First-principles data

Compound; Space group; System; experiment; Method; Calculated smallest direct gap [eV]
O₂Pt; R-3m, no. 166; -; -; DD-RSH-CAM; 4.479
Cu2ZnI4; I-42m; +2% uniaxial strain along [100], other dimensions held; Cu2ZnI4 (I-42m): band gap 3.1 eV (film, optical absorption); GW (G₀W₀@r2SCAN); 2.849